formula, space group, system, method, remark, result, expt.
MnBi2S4, -, sheet, WC, -, maximum local spin moment 4.154 Bohr magnetons, -
LuNi₂B₂C, "I4/mmm, #139", +1.5% biaxial strain in the (001) plane, GGA-PBEsol, -, mean atomic volume 10 Å3/atom, -
ZrTi2N3, I4/mmm, -3% uniaxial strain along [100], MS2, -, theoretical Eg 0.0 eV, -
protoenstatite (MgSiO₃), -, -3% biaxial strain in the (010) plane, MACE-MPA-0 (machine-learned potential), -, mean atomic volume 11 Å3/atom, "unstrained MgSiO3 (Pbcn): volume = 10.76 Å³/atom (298 K, diffraction)"
potassium iron fluoride (KFeF₃), "P4/mmm, #123", -, LDA, -, density of electronic states g(E) within roughly 0.4 eV on either side of the Fermi level 0.662 states/eV per atom; maximum local spin moment 3.557 Bohr magnetons, "KFeF3 (perovskite, Pm-3m): ordered moment = 4.4 μB (for Fe, neutron diffraction)"
W₃MoSe₅Te₃, "P3m1, #156", -, rev-vdW-DF2, -, mean atomic volume 22 Å3/atom, -
Au₈In₃Bi intermetallic, "P6̄m2, #187", -, r²SCAN, -, theoretical Eg 0.0 eV, -
ZrO2, Pca21, +2% biaxial strain in the (100) plane, HSE, -, theoretical direct band gap 5.605 eV, "unstrained ZrO2 (monoclinic, P21/c): smallest direct gap = 5.3 eV (electron energy loss spectroscopy)"
SnAl intermetallic, "P6₃/mmc, #194", -, GGA-PBEsol, -, "D_calc 4.281 g/cc; mean nearest-neighbor separation 2.667 Å; a 4.620 Å; c 6.116 Å; ⟨dNN⟩ (Al site, 4-fold coordination) 2.765 Å", -
zirconium titanium silicide (ZrTiSi₂), "Pmn2₁, #31", +1% biaxial strain in the (010) plane, optB88-vdW, -, density of electronic states g(E) within roughly 0.2 eV on either side of the Fermi level 0.306 states/eV per atom, -
Lu2Bi2AsCl, P3m1, -, r2SCAN+D3(BJ), -, density of electronic states g(E) within roughly 0.4 eV on either side of the Fermi level 0.591 states/eV per atom, -
Ti4CN3, Pmmm, at 6 GPa, GFN1-xTB (tight binding), -, mean atomic volume 9 Å3/atom, -
AgTl intermetallic, "P4/mmm, #123", -, GGA-PBE, -, elastic tensor component C33 46.75 GPa; elastic tensor component C44 4.32 GPa; ν_VRH 0.456; longitudinal wave speed cL in a polycrystal 2.039 km/s; polycrystalline shear wave velocity 0.583 km/s; θD from elastic constants 68.75 K, -
Hf₄CN₃, "Pm3̄m, #221", at 7.5 GPa, GGA-PBEsol, -, "a 4.490 Å; D_calc 14.09 g/cc; mean nearest-neighbor separation 2.245 Å; ⟨dNN⟩ (Hf site, 6-fold coordination) 2.245 Å", -
CsYZn8, C2/m, -, PET-OMat-S (machine-learned potential), -, mean atomic volume 25 Å3/atom, -
hafnium tungsten carbide (HfWC₂), "R3̄m, #166", -2% uniaxial strain along [1-100], GGA-PBE, -, a 3.131 Å; c 15.69 Å; D_calc 14.28 g/cc; mean nearest-neighbor separation 2.208 Å; min. C–1NN distance 2.189 Å; first-shell C bond distance (max.) 2.284 Å, -
RuRhCo₂ intermetallic, "P3m1, #156", +1.5% biaxial strain in the (0001) plane, LDA, -, density of electronic states g(E) within roughly 0.2 eV on either side of the Fermi level 1.066 states/eV per atom; average Fermi velocity 3.607 10⁵ m/s; near-EF spin polarization -4.55 %; maximum local spin moment 1.478 Bohr magnetons; E_strain 9.012 meV atom⁻¹; mean in-plane normal stress in the tension-positive convention 8.090 GPa, -
V2SbTe2, P63/mmc, on the lattice of Ni2SbTe2, LDA, -, density of electronic states g(E) within roughly 0.2 eV on either side of the Fermi level 1.039 states/eV per atom; near-EF spin polarization 77.70 %; maximum local spin moment 0.567 Bohr magnetons, -
zincblende GaN, -, +2.4% uniaxial strain along [001], HSE, -, theoretical direct band gap 2.676 eV, "unstrained GaN (cubic, F-43m): band gap = 3.3 eV"
RhNi2, P-3m1, -, GGA-PBE, -, formation energy 0.1 eV atom⁻¹, -
GaB₂N₂P, "P3m1, #156", at 5 GPa, GGA-PBEsol, -, mean atomic volume 10 Å3/atom, -
HfTaSi2, R-3m, -, GGA-PBE, doubtful: it includes the strain energy of another functional's geometry, formation energy -0.3 eV atom⁻¹, -
In₂AlP₂Sb, "I4̄m2, #119", "+1.5% biaxial strain in the (001) plane, other dimensions held", HSE06@PBE, -, theoretical Eg 0.8 eV, -
KAuBrI, R3m, at 1.5 GPa, GGA-PBE, doubtful, c 20.14 Å, -